## PtTe5 (Cmmm)
hybrid DFT (HSE06) results
calculated band-gap energy: 0.00 eV

## LaPdMnGe2 (I-4m2), +2% biaxial strain in the (110) plane, other dimensions held
DFT (r2SCAN) results
⟨dNN⟩: 2.730 Å
minimum first-shell coordination distance d_min of Mn: 2.589 Å
maximum first-shell bond length around manganese: 2.589 Å

## Ag4InSn (P4/mmm)
r2SCAN+SOC results
electronic density of states near the Fermi level (within about 0.2 eV): 0.255 states/eV per atom

## Ca5MgSe6 (Cm)
MACE-MPA-0 (machine-learned potential) results
aggregate shear-wave velocity VS: 1.435 km s⁻¹
elastic Debye temperature θD: 148.8 K

## Al6AsP5 (P-4m2), -1.6% uniaxial strain parallel to [001]
RS-DDH results
calculated band-gap energy: 2.06 eV

## Au2CuNiSn2 (Immm), +2.25% uniaxial strain parallel to [001]
PET-OMat-S (machine-learned potential) results
lowest zone-centre optic mode frequency (negative when imaginary): 48.39 cm-1

## Al4MgSr (P6/mmm), -2% uniaxial strain parallel to [11-20]
HISS results
calculated band-gap energy: 0.00 eV

## Nb3Se (Pm-3n)
DFT (LDA) results
electronic density of states near the Fermi level (within about 0.4 eV): 0.563 states/eV per atom

## PbSSe (Ima2)
PET-MAD-S 1.6 (machine-learned potential) results
remark: doubtful: the cell and its end members may not have kept one structure
E_mix (ref. PbSe2 and PbS2, both I4/mcm): 18.87 meV atom⁻¹

## MoN2Ta (Cmc21)
WC results
electronic density of states near the Fermi level (within about 0.2 eV): 0.440 states/eV per atom

## F6PbZn (R-3)
hybrid DFT (HSE06) results
atomic volume: 15.1 Å³/atom
expt.: volume = 13.86 Å³/atom (diffraction)

## Co2CuNb3 (P-3m1), +2% uniaxial strain parallel to [11-20]
DFT (r2SCAN) results
strain averaged over the two transverse directions: -0.627 %

## CaCl5Pd (C2/c)
DFT (r2SCAN) results
atomic volume: 25.6 Å³/atom

## MgSn4Se5 (C2/m)
DFT (PBEsol) results
lowest zone-centre optic mode frequency (negative when imaginary): 52.84 cm-1

## BeCs2O2 (I4/mmm)
DFT (r2SCAN) results
atomic volume: 24.4 Å³/atom

## Be4CdS2Se3 (R3m)
DFT (r2SCAN) results
remark: without LO-TO splitting
highest Γ-point phonon frequency: 632 cm-1

## AgCuMnSiTe4 (I-4)
PET-OMat-S (machine-learned potential) results
bulk modulus K: 45 GPa

## Ga2MgSrZn (I-4m2), pressure: 1 GPa
DFT (r2SCAN) results
ΔV/V0: -1.877 %

## Cl3Fr2I2Na3 (Cm)
HISS results
atomic volume: 36.9 Å³/atom

## ordered Hg0.75Zn0.25S0.75Te0.25 (Pm)
rMS-RPBEl results
atomic volume: 27.1 Å³/atom

## MgHfZrPd (P4mm)
DFT (r2SCAN) results
ab-plane ρ × λ: 12.85 10⁻¹⁶ Ω m²
ρλ along the c-axis: 18.56 10⁻¹⁶ Ω m²

## MoP2 (C2/m), -1.5% (001) biaxial strain
HISS results
atomic volume: 13.8 Å³/atom

## Ir2La2Ni (Immm)
DFT (r2SCAN) results
formation energy: -0.62 eV/atom

## Zn2Ga2O5 (R3m), +1.5% biaxial strain in the (10-10) plane
MACE-MPA-0 (machine-learned potential) results
remark: without LO-TO splitting
highest Γ-point phonon frequency: 627 cm-1

## Ag2MgS4Si (P-42m)
DFT (r2SCAN) results
formation energy: -0.76 eV/atom

## Mn2RhTi3 (P4/mmm)
DFT (r2SCAN) results
remark: doubtful
electronic density of states near the Fermi level (within about 0.4 eV): 0.557 states/eV per atom
spin polarization P close to the Fermi level: -58.33 %
maximum phonon frequency at Γ (simulation cell): 328.6 cm-1
maximum spin magnetic moment on a single atom: 1.078 μ_B

## rock-salt HfC (Fm-3m), +2% biaxial strain in the (111) plane
DFT (PBEsol) results
lowest zone-centre optic mode frequency (negative when imaginary): 409.4 cm-1

## Ba2HfO6Pt (Fm-3m)
DFT (PBEsol) results
formation energy: -2.60 eV/atom

## monoclinic AlNbO4, +2% (001) biaxial strain
SOGGA results
atomic volume: 12.0 Å³/atom

## AgInS3Zn (Cm)
sX-LDA results
calculated band-gap energy: 1.29 eV

## Si5C3Ge2 (I-4m2)
DFT (PBEsol) results
atomic volume: 13.8 Å³/atom

## Mo3Ta4W2 (P-3m1)
MS0 results
formation energy: -0.15 eV/atom